Calculated properties

Task: estimate the r²SCAN result for BaO (space group P6<sub>3</sub>/mmc, No. 194) (remark: without LO-TO splitting).
Answer: ω<sub>max</sub>(Γ) 252 1/cm
In the lab, BaO (Fm-3m) shows a highest zone-centre phonon of 146 cm⁻¹ (infrared TO mode).

Q: What does GAM give for Ba6Sr2MgCa3 (space group Imm2) (remark: without LO-TO splitting)?
A: The ω<sub>max</sub>(Γ) is 145 1/cm.

Q: What does PBEsol give for NbGaF6 (space group R-3) (remark: without LO-TO splitting)?
A: The ω<sub>max</sub>(Γ) is 657 1/cm.

Task: estimate the PBEsol result for GaRbH<sub>4</sub> (space group F-43m, No. 216) (+1% (111) biaxial strain) (remark: without LO-TO splitting).
Answer: ω<sub>max</sub>(Γ) 1792 1/cm

Q: What does PBEsol give for Nb3W (space group Pm-3n) (+2.25% shear strain between [001] and [110]) (remark: without LO-TO splitting)?
A: The ω<sub>max</sub>(Γ) is 258 1/cm.

Q: What does PBEsol give for CdAu<sub>2</sub>SiSeTe<sub>3</sub> (space group Cm, No. 8) (remark: without LO-TO splitting)?
A: The ω<sub>max</sub>(Γ) is 354 1/cm.

Task: estimate the PBEsol result for RuIr (space group P4/mmm) (remark: without LO-TO splitting).
Answer: ω<sub>max</sub>(Γ) 179 1/cm

Task: estimate the PBEsol result for AlGaIn2Sb3As (space group No. 1) (biaxially strained by +1% in the (001) plane) (remark: without LO-TO splitting).
Answer: ω<sub>max</sub>(Γ) 320 1/cm

Q: What does r²SCAN give for Ga3B2Sb5 (space group Imm2) (remark: without LO-TO splitting)?
A: The ω<sub>max</sub>(Γ) is 536 1/cm.

Task: estimate the PET-OMat-S (machine-learned potential) result for ZrGaAl2 (space group I4/mmm) (remark: without LO-TO splitting).
Answer: ω<sub>max</sub>(Γ) 295 1/cm

Q: What does PBEsol give for Al<sub>3</sub>W<sub>4</sub> (space group I4/mmm, No. 139) (remark: without LO-TO splitting)?
A: The ω<sub>max</sub>(Γ) is 375 1/cm.

Task: estimate the r²SCAN result for Ba2SnPbO6 (space group C2/m) (-2% uniaxial strain along [100]) (remark: without LO-TO splitting).
Answer: ω<sub>max</sub>(Γ) 703 1/cm

Q: What does PBEsol give for Pt<sub>3</sub>YP (space group P4mm, No. 99) (remark: without LO-TO splitting)?
A: The ω<sub>max</sub>(Γ) is 457 1/cm.

Task: estimate the HSE06 result for GaZnAgS<sub>3</sub> (space group Cm, No. 8) (remark: without LO-TO splitting).
Answer: ω<sub>max</sub>(Γ) 388 1/cm

Task: estimate the PET-MAD-S 1.6 (machine-learned potential) result for CuSrSi (space group I4<sub>1</sub>md, No. 109) (remark: without LO-TO splitting).
Answer: ω<sub>max</sub>(Γ) 272 1/cm

Task: estimate the HSE06 result for InLiTe<sub>2</sub> (space group P-3m1, No. 164) (+1.5% axial strain in the [11-20] direction) (remark: without LO-TO splitting).
Answer: ω<sub>max</sub>(Γ) 241 1/cm

Task: estimate the r²SCAN result for SnGe5 (space group P-4m2) (remark: without LO-TO splitting).
Answer: ω<sub>max</sub>(Γ) 280 1/cm

Q: What does PET-MAD-S 1.6+D3(BJ) (machine-learned potential) give for Sc<sub>2</sub>CF<sub>2</sub> (space group R-3m, No. 166) (+0.75% (0001) biaxial strain) (remark: without LO-TO splitting)?
A: The ω<sub>max</sub>(Γ) is 674 1/cm.

Q: What does EAM (force field) give for A15 W (-1.2% (110) biaxial strain) (remark: without LO-TO splitting)?
A: The ω<sub>max</sub>(Γ) is 228 1/cm.

Q: What does HSE06 give for Zn<sub>2</sub>Ag<sub>2</sub>Ca (space group I4/mmm, No. 139) (remark: without LO-TO splitting)?
A: The ω<sub>max</sub>(Γ) is 200 1/cm.

Task: estimate the PBEsol result for Lu<sub>2</sub>Cu<sub>2</sub>STe<sub>3</sub> (space group C2, No. 5) (remark: without LO-TO splitting).
Answer: ω<sub>max</sub>(Γ) 366 1/cm

Q: What does SG4 give for Mg<sub>2</sub>SiGeAs<sub>4</sub> (space group I-4, No. 82) (remark: without LO-TO splitting)?
A: The ω<sub>max</sub>(Γ) is 388 1/cm.

Task: estimate the PBEsol result for Zn<sub>3</sub>PI<sub>3</sub> (space group Pm, No. 6) (-1.2% axial strain in the [100] direction) (remark: without LO-TO splitting).
Answer: ω<sub>max</sub>(Γ) 384 1/cm

Q: What does SevenNet-0 (machine-learned potential) give for AuScF<sub>4</sub> (space group P4/mmm, No. 123) (remark: without LO-TO splitting)?
A: The ω<sub>max</sub>(Γ) is 487 1/cm.

Task: estimate the SevenNet-0 (machine-learned potential) result for Li<sub>2</sub>KSbS<sub>4</sub> (space group I-42m, No. 121) (remark: without LO-TO splitting).
Answer: ω<sub>max</sub>(Γ) 344 1/cm

Task: estimate the r²SCAN result for Cu<sub>7</sub>Pd (space group Fm-3m, No. 225) (remark: without LO-TO splitting).
Answer: ω<sub>max</sub>(Γ) 273 1/cm

Task: estimate the PBEsol result for PdZrTe<sub>4</sub> (space group P-3m1, No. 164) (remark: without LO-TO splitting).
Answer: ω<sub>max</sub>(Γ) 222 1/cm

Q: What does optB86b-vdW give for full-Heusler SnPd<sub>2</sub>Hf (remark: without LO-TO splitting)?
A: The ω<sub>max</sub>(Γ) is 145 1/cm.

Q: What does HSE06 give for CuCaO<sub>2</sub> (space group P4/mmm, No. 123) (-1% axial strain in the [100] direction) (remark: without LO-TO splitting)?
A: The ω<sub>max</sub>(Γ) is 629 1/cm.
Measurements on CuCaO2 (infinite-layer, P4/mmm) find a highest zone-centre phonon of 573 cm⁻¹ (film, 300 K, infrared reflectivity).

Task: estimate the HSE06 result for AgNi<sub>2</sub>Ir (space group R-3m, No. 166) (remark: without LO-TO splitting).
Answer: ω<sub>max</sub>(Γ) 251 1/cm

Task: estimate the PBEsol result for Nb<sub>4</sub>Zr (space group C2/m, No. 12) (remark: without LO-TO splitting).
Answer: ω<sub>max</sub>(Γ) 173 1/cm

Q: What does PBEsol give for alpha-PdTi ((100) plane strained biaxially by +2.4%, remaining dimensions unchanged) (remark: without LO-TO splitting)?
A: The ω<sub>max</sub>(Γ) is 224 1/cm.